orthorhombic Sc3Ir2Ag (space group Cmmm, No. 65) (at the lattice parameters of Sc3Ir2Cu) was studied in r²SCAN, where its mean nearest-neighbour (NN) spacing equals 2.753 Å and its mean distance d_avg of the 8 nearest atoms from the Ag site equals 2.827 Å. tetragonal Pb2Fe2OS2F2 (space group I4/mmm, No. 139) (under 6 GPa pressure) was studied in r²SCAN (remark: doubtful: two programs disagree under PBEsol), where its net spin moment equals 0.89 μB/atom. hexagonal barium disilicide (space group P6/mmm, No. 191) was studied in MS0, where its density of states within about 0.2 eV of the Fermi energy equals 0.507 states/eV per atom, its average Fermi velocity equals 6.090 10⁵ m/s and its energy per atom referenced to the P-3m1 structure equals 82.68 meV/atom. Within CHGNet 0.3.0 (machine-learned potential), AlB2-type titanium diboride (-0.75% uniaxial strain parallel to [11-20]) is found to have an average volume per atom of 8.5 A^3/atom. Measurements on unstrained TiB2 (P6/mmm) find a volume of 8.55 Å³/atom (diffraction). orthorhombic ordered Ga0.5Al0.5P0.25As0.75 (space group Fmm2, No. 42) was studied in HSE, where its theoretical bandgap energy equals 2.00 eV. orthorhombic ordered Cd0.5Zn0.5S0.25Se0.75 (space group Amm2, No. 38) was studied in GGA-PBEsol, where its electron effective mass m* equals 0.08 mₑ. Within optPBE-vdW, monoclinic ordered Zn0.5Hg0.5O (space group C2/c, No. 15) (ε_biax = -4.5% in the (001) plane) is found to have an average volume per atom of 13.6 A^3/atom. orthorhombic ordered Sr0.5Ca0.5Y2Ag2Au (space group Imm2, No. 44) was studied in MACE-MPA-0 (machine-learned potential), where its E_form equals -0.50 eV atom⁻¹. Within r²SCAN, orthorhombic Hf3TaC4 (space group Pmmm, No. 47) (remark: without LO-TO splitting) is found to have a top zone-centre optical mode of 689 cm^-1. Within SCAN+rVV10, tetragonal HfGeN2O (space group I4mm, No. 107) is found to have an E_form of -1.36 eV atom⁻¹. Within GGA-PBEsol, tetragonal TlAlPAs (space group P-4m2, No. 115) is found to have an average volume per atom of 24.8 A^3/atom. orthorhombic NbW2Mo9 (space group Immm, No. 71) (ε_biax = +1.5% in the (010) plane) was studied in PET-OMat-S (machine-learned potential), where its lowest q = 0 optical phonon frequency ν_opt (minus sign if imaginary) equals 126.5 cm^-1. Te3SeO8 (space group C2) (at 4 GPa) was studied in HSE, where its longest center-to-vertex distance in the Se coordination polyhedron equals 1.679 Å and its relative change in volume ΔV/V0 equals -9.237 %. Hf2ZrSnS8 (space group C2/m) was studied in r2SCAN+rVV10, where its average volume per atom equals 22.8 A^3/atom. Within PET-OMat-S (machine-learned potential), AlN (space group R3m) (+1.6% uniaxial strain along [0001]) is found to have an average lattice thermal conductivity at 300 K of 182.4 W m-1 K-1, a phonon thermal conductivity κph in the plane normal to c at 300 K of 205.7 W m-1 K-1 and a Tr(κL)/3 at 300 K with zero isotopic mass variance of 182.6 W m-1 K-1. In the lab, unstrained AlN (P63mc) shows a thermal conductivity of 285 W/(m K) (295 K). In the lab, unstrained AlN (wurtzite, P63mc) shows a thermal conductivity of 180 W/(m K) (ceramic). monoclinic YSc3S6 (space group Cm, No. 8) was studied in DD-r2SCANH, where its theoretical bandgap energy equals 2.94 eV. Within r2SCAN+SOC, Si2GeSn (space group P3m1) is found to have a theoretical bandgap energy of 0.00 eV. Within optPBE-vdW, trigonal ordered Sr0.5Ca0.5AuGa (space group P-3m1, No. 164) is found to have an E_form of -0.73 eV atom⁻¹. Within r²SCAN, CdRh2 (space group Fd-3m) is found to have a density of states within about 0.2 eV of the Fermi energy of 1.060 states/eV per atom. tetragonal Sc4P3Se (space group I4/mmm, No. 139) was studied in GGA-PBEsol, where its bulk modulus equals 102 GPa. monoclinic Cu2HgSnSe3Te (space group Cm, No. 8) (ε_biax = -0.5% in the (010) plane) was studied in GGA-PBEsol, where its lowest q = 0 optical phonon frequency ν_opt (minus sign if imaginary) equals 34.29 cm^-1. trigonal La2SSeH2 (space group P-3m1, No. 164) was studied in r²SCAN, where its average volume per atom equals 19.0 A^3/atom. Within r²SCAN, cubic indium oxide (ε_biax = +3% in the (111) plane) is found to have an average volume per atom of 13.5 A^3/atom. Measurements on unstrained In2O3 (Ia-3) find a volume of 12.94 Å³/atom (diffraction). Within HSE, monoclinic W7Ag (space group C2/m, No. 12) is found to have a theoretical bandgap energy of 0.00 eV.